Calculated properties

We ran optPBE-vdW on MnIn$_{2}$ (P4/mmm) and found that its magnetization M is 0.75 Bohr magnetons per atom. We ran r²SCAN+rVV10 on Sn2NiF6 (P-3) (spins alternating (0001) planes) and found that its magnetization M is 0.00 Bohr magnetons per atom. We ran GGA-PBEsol on Sn$_{2}$FeTe$_{2}$F$_{2}$ (P-4m2) and found that its magnetization M is 0.00 Bohr magnetons per atom. We ran HSE on SrCoInO$_{6}$ (P-31c) and found that its magnetization M is 0.44 Bohr magnetons per atom. We ran PBEsol+U on triuranium octaoxide (U$_{3}$O$_{8}$) (Cmmm) (+0.75% biaxial strain in the (010) plane) and found that its magnetization M is 0.18 Bohr magnetons per atom. We ran TASK on MnScSb$_{2}$ (P-3m1) and found that its magnetization M is 1.02 Bohr magnetons per atom. We ran GGA-PBEsol on CrGa (P2$_{1}$) (on the lattice of CrSn) and found that its magnetization M is 0.00 Bohr magnetons per atom. When V$_{2}$Pd$_{2}$GeSi (Pmc2$_{1}$) is calculated with PBEsol+SOC, the magnetization M is 0.31 Bohr magnetons per atom. We ran LDA (VWN) on MnSeTe (P3m1) and found that its magnetization M is 0.99 Bohr magnetons per atom. We ran r²SCAN on MnFe$_{2}$Pt$_{2}$Pd$_{5}$ (P4mm) and found that its magnetization M is 1.24 Bohr magnetons per atom. We ran WC on vanadium(III) oxyfluoride (VOF) (P4$_{1}$2$_{1}$2) and found that its magnetization M is 0.67 Bohr magnetons per atom. We ran optPBE-vdW on Sr2ScRuO6 (Fm-3m, no. 225) (remark: not the ground state) and found that its magnetization M is 0.28 Bohr magnetons per atom. We ran GGA-PBEsol on Cs2CoF6 (Fm-3m) and found that its magnetization M is 0.11 Bohr magnetons per atom. When Hf$_{5}$FeZn$_{4}$ (P4/mmm) is calculated with HSE, the magnetization M is 0.05 Bohr magnetons per atom. When Fe$_{2}$Ga$_{2}$Se$_{5}$ (P-3m1) (on the lattice of Fe2Ga2S5) is calculated with BEEF-vdW, the magnetization M is 0.67 Bohr magnetons per atom. When 1T-Gd$_{2}$CCl$_{2}$ (P-3m1) is calculated with rVV10, the magnetization M is 2.80 Bohr magnetons per atom. We ran DFT-LDA on CsMnRuO$_{6}$ (P-31m) (remark: doubtful) and found that its magnetization M is 0.18 Bohr magnetons per atom. When Heusler FeCo$_{2}$Ge (Fm-3m) (-3% biaxial strain in the (110) plane, other dimensions held) is calculated with GGA-PBEsol, the magnetization M is 1.31 Bohr magnetons per atom. In the lab, unstrained FeCo2Ge (full-Heusler, Fm-3m) shows a saturation moment per atom of 1.385 μB. When gillespite-type SrCrSi$_{4}$O$_{10}$ is calculated with HSE, the magnetization M is 0.25 Bohr magnetons per atom. We ran r²SCAN on Mn$_{3}$B$_{4}$ (Immm) (-2.4% biaxial strain in the (100) plane, other dimensions held) and found that its magnetization M is 0.89 Bohr magnetons per atom. We ran DFT-LDA on MgMnCoPt (F-43m) (on the lattice of MgMnRhPt) and found that its magnetization M is 1.06 Bohr magnetons per atom. When CoNi$_{3}$ (P-6m2) (+1.5% biaxial strain in the (0001) plane) is calculated with r²SCAN, the magnetization M is 1.04 Bohr magnetons per atom. Experiment gives unstrained CoNi3 (Fm-3m) a saturation moment per atom of 0.9 μB (extrapolated to 0 K and infinite field, magnetic induction). When ZnMn$_{2}$SnO$_{6}$ (R3) (spins alternating (0001) planes) is calculated with r²SCAN+rVV10, the magnetization M is 0.20 Bohr magnetons per atom. When RuAuF$_{6}$ (P-31c) is calculated with BEEF-vdW, the magnetization M is 0.38 Bohr magnetons per atom. We ran HSE on NpRh$_{2}$Si$_{2}$ (I4/mmm) and found that its magnetization M is 0.87 Bohr magnetons per atom. When Rh$_{3}$Co$_{13}$ (Cmm2) is calculated with GGA-PBEsol, the magnetization M is 1.39 Bohr magnetons per atom. We ran r²SCAN on CrCu$_{3}$ (Pmmn) (-2% biaxial strain in the (001) plane) and found that its magnetization M is 0.00 Bohr magnetons per atom. We ran r²SCAN on ReAu$_{3}$Cu (C2/c) and found that its magnetization M is 0.45 Bohr magnetons per atom. We ran WC on TaCo$_{2}$Al (Fm-3m) and found that its magnetization M is 0.50 Bohr magnetons per atom. Measurements on it find a saturation moment per atom of 0.375 μB (L2_1). When KErO2 (R-3m) is calculated with GGA-PBEsol, the magnetization M is 0.75 Bohr magnetons per atom. When NbMo2Se4Te2 (P-6m2) (+1.6% uniaxial strain along [11-20]) is calculated with HSE06+D3(BJ), the magnetization M is 0.09 Bohr magnetons per atom. When MnFe$_{3}$Ni$_{12}$ (P4/mmm) (+1% uniaxial strain along [110]) is calculated with GGA-PBEsol, the magnetization M is 1.21 Bohr magnetons per atom.